Computed values

Formula; Space group; Case; Theory; Remark; Result; experimental value
Cr1 P1; Cmcm; -; DFT-PBEsol; -; enthalpy of formation -0.40 eV per atom; Cr1 P1 (Pnma): formation enthalpy -0.5529 eV/atom (298 K, relative to red phosphorus)
Hf2SnTiO8; Cmm2; -; DFT-PBEsol; -; enthalpy of formation -2.94 eV per atom; -
AlAgZn; P-6m2; -; DFT-HSE06; doubtful: the cell is unstable against strain in DFT; "elastic modulus C11 58.02 GPa; elastic modulus C12 92.04 GPa; elastic modulus C13 66.13 GPa; elastic modulus C33 110.0 GPa; elastic modulus C44 -12.73 GPa"; -
HfPbO4; Cmmm; -; DFT-PBEsol; -; K0 177 GPa; -
h-BN; -; [11-20]–[0001] shear strain: +1.2%; r2SCAN+rVV10; "doubtful: differences from other cells or methods may come from unequal k-meshes, smearings or other settings; without LO-TO splitting"; highest Γ-point phonon frequency 1371 cm^-1; unstrained BN (hexagonal layered (h-BN), P63/mmc): highest zone-centre phonon 1365 cm⁻¹ (powder, Raman spectroscopy)
TaVRu2; P4/mmm; on the lattice of ZrVRu2; HSE12s; -; min. optical phonon freq. at Γ (imag. as negative) 119.3 cm^-1; -
Ag1 Lu2 Pd1; P4/mmm; lattice parameters set to Y2PdAg values; DFT-PBEsol; without LO-TO splitting; highest Γ-point phonon frequency 116 cm^-1; -
Cd3Hg2S4Te; Imm2; -3% biaxial strain in the (100) plane; evGW0@r2SCAN; -; calculated band gap 0.69 eV; -
Mo3 Pt1; P2/m; -; DFT-PBEsol; -; min. optical phonon freq. at Γ (imag. as negative) 88.34 cm^-1; -
Hf1 Se4 Sn1; C2/m; -; DFT-r2SCAN; doubtful: it includes the strain energy of another functional's geometry; enthalpy of formation -0.93 eV per atom; -
Cs1 F3 Li2; I4/mmm; -; PET-MAD-S 1.6 (machine-learned potential); -; volume per atom 13.4 Å3/atom; -
MgCd3O4; P-43m; +1.5% uniaxial strain along [110]; DFT-PBEsol; -; volume per atom 15.0 Å3/atom; -